Computed values

Formula; Symmetry; System; measured; Method; Remark; Result
tetragonal InAsAl2N4; P-42m, tetragonal; -; -; LDA; -; D(E) averaged from about 0.2 eV below to about 0.2 eV above EF 0.137 states/eV per atom
1T-nickel ditelluride; -; +2% biaxial strain parallel to (0001), zero out-of-plane strain; -; LDA; -; lowest ω_opt(Γ) (< 0 if imaginary) 79.39 cm-1
Cu2CoNi; P2/m; -; -; PBEsol; -; magnetic moment per atom 0.5 μB/atom
cubic perovskite yttrium orthoaluminate; -; -; YAlO3 (perovskite, Pnma): formation enthalpy -3.7589 eV/atom (298 K); r²SCAN; -; E_form -3.5 eV atom⁻¹
GeBi2Se2Te2; -; freestanding sheet; -; HSE06@PBE; doubtful; E_vac − E_CBM 5.5 eV
CsInMn2F10; Pmma; -; -; PBE+U; -; magnetic moment per atom 0.6 μB/atom
rhombohedral AlBNAs; R3m, rhombohedral; -; -; PBE; -; theoretical Eg^dir 0.638 eV
rhombohedral Li3ZnSn; R3m, rhombohedral; ε_[0001] = +2.4%, uniaxial; -; PBEsol; -; theoretical band-gap energy 0.0 eV
NiSb2Te4; -; sheet, +1% biaxial strain in its plane; -; PBE; -; work function φ 4.3 eV
HfPtS2Se2; -; freestanding sheet, biaxially strained in plane by +1.6%; -; r²SCAN; -; "mean nearest-neighbour distance 2.484 Å; thickness between the outermost atoms 3.097 Å; minimum first-shell coordination distance d_min of Pt 2.430 Å; distance from platinum to the furthest atom in its first coordination sphere 2.540 Å"
trigonal InPN2; P3m1, trigonal; -; -; PET-OMAD-S (machine-learned potential); -; E_form 0.2 eV atom⁻¹
cubic RuPtMn2; F-43m, cubic; -; -; WC; "not the ground state; doubtful: it includes the strain energy of another functional's geometry"; E_form 0.2 eV atom⁻¹
rhombohedral ScBi2RuO6; R3, rhombohedral; -; -; SevenNet-0 (machine-learned potential); -; "G_Hill 35.45 GPa; Young's modulus (Voigt–Reuss–Hill average) 93.82 GPa; c11 155.7 GPa; c12 91.92 GPa; c13 61.24 GPa; c33 96.88 GPa"
tetragonal PbTi2NbO6; P4/mmm, tetragonal; -; -; PBEsol; -; D(E) averaged from about 0.2 eV below to about 0.2 eV above EF 0.744 states/eV per atom
D022 titanium trialuminide; -; -2.4% uniaxial deformation along [110], cell otherwise fixed; -; LDA; without LO-TO splitting; highest Γ-point phonon frequency 395 cm-1
KYS2; R-3m; at 2 GPa; KYS2 (R-3m) at ambient pressure: volume 25.54 Å³/atom (293 K, diffraction); CHGNet 0.3.0+D3(BJ) (machine-learned potential); -; average volume per atom 24 A^3/atom